the (111) fcc Co surface (6.0 Å slab) was studied in LDA, where its work function equals 5.21 eV. Experiment gives Co (fcc, Fm-3m) a work function of 5 eV.
the (10-10) Ba1 Cl2 surface (space group P-62m, hexagonal) (13.8 Å slab) was studied in r²SCAN, where its ionization potential equals 7.21 eV.
the (001) rutile SnO2 surface (space group P4_2/mnm, tetragonal) (8.0 Å slab) was studied in r²SCAN, where its ionization potential equals 6.69 eV. Experimentally, SnO2 (P42/mnm) has an ionisation energy of 8.6 eV.
Within r2SCAN+SOC, LaPtIn (space group P-62m) is found to have a density of states within about 0.2 eV of the Fermi level of 0.675 states/eV per atom.
the (11-20) Cl1 Ge1 P1 Sn1 surface (space group R3m, rhombohedral) (5.9 Å slab) was studied in PBEsol, where its surface energy equals 0.42 J/m².
A neutral As vacancy (next to 4 In) in In2Al2PAs3 (space group R3m) (32-atom cell, from the pure elements) was studied in PBEsol, where its formation energy equals 2.08 eV.
An ultrathin sheet of alpha-SnO (number of layers: 1) was studied in r2SCAN+rVV10 (remark: doubtful: it includes the strain energy of another functional's geometry), where its formation energy equals -1.37 eV per atom.
the (11-20) ordered Sn0.25Ge0.75 surface (space group R3m, rhombohedral) (8.3-Å-thick slab passivated with hydrogen) was studied in PBEsol, where its surface energy relative to the bulk and H2 molecules equals 0.356 J/m².
Within PBE, a neutral P vacancy (next to 3 Al and 1 Ga) in Ga2AlP3 (space group P3m1) (24-atom cell) is found to have a mean outward shift of the defect site's first shell of neighbours of -0.136 Å and a largest shift of a host atom of 0.444 Å.
Within PBE, the (10-10) Mo1 N2 Ta1 surface (space group P-3m1, trigonal) (7.5 Å slab) is found to have a work function of 4.36 eV.
the (101) Co1 Ni1 Si4 surface (space group P4/mmm, tetragonal) (12.4 Å slab) was studied in LDA (remark: doubtful: it includes the strain energy of another functional's geometry), where its surface energy equals 1.62 J/m².
Within PBEsol, Sn substituting for Al (next to 8 Al, 3 Mo and 1 Ti) in TiMoAl6 (space group C2/m) (1 in 18) is found to have a density of states within about 0.4 eV of the Fermi level of 0.338 states/eV per atom.
the (11-20) Ge1 S1 surface (space group R3m, rhombohedral) (3.8 Å slab) was studied in PBEsol, where its electron affinity equals 3.94 eV. In the lab, Ge1 S1 (Pnma) shows an electron affinity of 4.11 eV (photoemission ionisation energy minus band gap).
The (100) surface of Sc2AlN3 (space group Cmc21) (5.3 Å film) was studied in PW91 (remark: doubtful: it includes the strain energy of another functional's geometry), where its surface energy equals 1.41 J/m².
A neutral N antisite on the C site (NC) (site 1 of 2) in C3 N1 Nb4 (space group Fmm2, orthorhombic) (24-atom supercell, referenced to the pure elements) was studied in SCAN (remark: doubtful: it includes the strain energy of another functional's geometry), where its formation energy equals -2.42 eV.
Within vdW-DF2, Zr2GeSiO8 (space group Pm) is found to have a formation energy of -2.81 eV per atom.
Within PBE, substitutional vanadium on the Ta site in Nb1 P3 Ta1 W1 (space group P3m1, trigonal) (substitution level 1/4) is found to have a substitution energy of 0.33 eV.
Within PBEsol, the (001) surface of rutile GeO2 (space group P42/mnm) (5.8 Å film) is found to have an electron affinity of 5.93 eV.
An ultrathin sheet of vulcanite (CuTe) (space group Pmmn, orthorhombic) (N = 3 layers) was studied in LDA, where its work function equals 4.60 eV.
ordered Mg0.25Cd0.5Zn0.25Te0.5Se0.5 (space group P1, triclinic) was studied in PBE, where its mean electron effective mass equals 0.09 electron masses.
Si1 Ta2 (space group I4/mcm, tetragonal) was studied in PW91, where its density of states within about 0.2 eV of the Fermi level equals 0.559 states/eV per atom.
Substitutional Au on the Ir site (AuIr) in A15 Cr3Ir (doped with 25% gold) was studied in PBEsol (remark: doubtful), where its density of states within about 0.4 eV of the Fermi level equals 1.385 states/eV per atom.
Within vdW-DF-C09, the (11-20) C1 Hf1 Ti1 surface (space group R3m, rhombohedral) (7.9 Å slab) is found to have a density of states within about 0.2 eV of the Fermi level of 0.839 states/eV per atom.
Within LDA, a neutral C vacancy (site 2 of 3) in Si3C2Ge (space group C2) (36-atom cell, from the pure elements) (remark: doubtful: it includes the strain energy of another functional's geometry) is found to have a formation energy of -1.23 eV.